TaTi3C4 [Pm-3m, cubic] by N12 -> DOS near EF (about ±0.4 eV) 0.264 states/eV per atom
VTeSe4 [P-1, triclinic] by TM -> DOS near EF (about ±0.4 eV) 0.411 states/eV per atom
Cu4CrSe4 [I-42m, tetragonal] by DFT-PBEsol -> DOS near EF (about ±0.4 eV) 0.440 states/eV per atom, spin polarization near the Fermi level 90.75 %, largest atomic spin magnetic moment 2.307 μB
Ta2W2Mo3P7 [P3m1], neutral Mo-on-P antisite (site 4 of 7), 56-atom cell by DFT-r2SCAN -> DOS near EF (about ±0.4 eV) 0.342 states/eV per atom
cubic CuRh2O4 by DFT-HSE06 (remark: doubtful: this method may have relaxed the cell to another structure than the given one) -> DOS near EF (about ±0.4 eV) 0.009 states/eV per atom, largest atomic spin magnetic moment 0.728 μB [expt.: CuRh2O4 (I41/amd): ordered moment 0.56 μB (for Cu, reduced by quantum fluctuations, at 4 K, by neutron diffraction, on a powder)]
calcium nickel nitride [P4_2/mmc, tetragonal], boron-on-nitrogen substitution, 1 in 8 by DFT-HSE06 -> DOS near EF (about ±0.4 eV) 0.292 states/eV per atom
MgTi4InN2 [P-6m2, hexagonal] by DFT-r2SCAN -> DOS near EF (about ±0.4 eV) 0.536 states/eV per atom
RhPdNiAl [F-43m, cubic], neutral nickel-on-palladium antisite defect, 32-atom cell by DFT-r2SCAN -> DOS near EF (about ±0.4 eV) 0.719 states/eV per atom, spin polarization near the Fermi level -61.63 %, net spin magnetization integrated over the cell 8.357 μB, largest atomic spin magnetic moment 0.917 μB